SnS2 (space group R-3m), +3% uniaxial strain along [1-100]
functional: HSE06+D3(BJ)
remark: without LO-TO splitting
highest-frequency Γ mode without LO–TO splitting: 369 cm-1
experimental value: unstrained SnS2 (P-3m1): highest zone-centre phonon = 339 cm⁻¹ (single crystal, room-temperature far-infrared reflectivity)

GaAl₂PAs₂ (space group I-4m2)
functional: DFT (PBEsol)
bulk modulus: 76 GPa